Simulation summary

formula; space group; case; method; remark; average volume per atom [A^3/atom]; expt.
Ge2 Sc1; Fmmm; -; r²SCAN+SOC; -; 18.6; -
I6 Pb2 Sn1; C2/m; -; LDA; -; 39.0; -
Al1 Ga1 P2; R3m; P = 4.5 GPa; WC; -; 19.6; -
BaSrPd2As2; P-3m1; -; r²SCAN+SOC; -; 24.9; -
In1 N2 Sc1; Pmma; -; rev-vdW-DF2; -; 14.2; -
A15 Nb3Rh; -; -; PBEsol; -; 16.7; volume = 16.73 Å³/atom (diffraction)
Zn4Hg2Se2TeS3; C2; -; SevenNet-0 (machine-learned potential); -; 25.1; -
In1 O4 Sc1 Zn1; Imma; -; BEEF-vdW; -; 12.9; -
chalcopyrite magnesium silicon phosphide; I-42d; -; vdW-DF-cx; -; 21.3; volume = 20.65 Å³/atom (diffraction)
L12 Pt3Ga; Pm-3m; -; BEEF-vdW; -; 15.6; Pt3Ga (P4/mbm): volume = 14.76 Å³/atom (diffraction)
PbBrI; R-3m; -1% biaxial strain in the (0001) plane; r²SCAN+D3(BJ); -; 38.8; -
Ba2 In1 Mg3; R-3m; -; SevenNet-0 (machine-learned potential); -; 33.1; -
Cu2 Ge1 Hg1 Se2 Te2; Fmm2; -; PBEsol; -; 25.3; -
Al4 As1 B2 Sb5; P3m1; -; BLYP; -; 26.5; -
Ru3 W1; P4/mmm; -; PET-MAD-S 1.6 (machine-learned potential); -; 14.2; -
w-boron nitride; P63mc; uniaxial [1-100] strain of -1.2%; PBEsol; -; 5.8; unstrained BN (F-43m): volume = 5.91 Å³/atom (diffraction)
N2 Pb1 Si1; I-42d; -; r2SCAN; -; 13.6; -
AgMn2GaTe4; I-42m; -; PBEsol; not the ground state; 29.8; -
Lu1 O2 Sc1 Yb6; Fm-3m; -; r2SCAN; doubtful; 23.3; -
RbHgInF6; P312; -; LDA; -; 18.5; -
Cd2 Hg1 S2 Te1; Imm2; -; HSE06; -; 28.5; -
Pt3 Se8; R-3; -; SevenNet-0 (machine-learned potential); -; 21.1; -
In8 Mg1; I4/mmm; -; PBEsol; -; 24.9; -
Pb1 S5 Sn4; C2/m; -; PBEsol; -; 24.1; -